Calculated properties

Within r²SCANh, γ-gallium selenide (R3m) is found to have a theoretical band-gap energy of 1.97 eV. In experiments on it, the band gap is 2.1 eV (Photoluminescence).
SrTiH4 (R-3m) was studied in PBEsol, where its D(E) averaged from about 0.2 eV below to about 0.2 eV above EF equals 0.355 states/eV per atom, its G_VRH equals 36.61 GPa, its Young's modulus (Voigt–Reuss–Hill average) equals 94.29 GPa, its second-order elastic constant C11 equals 109.0 GPa, its second-order elastic constant C12 equals 52.70 GPa and its second-order elastic constant C13 equals 44.15 GPa.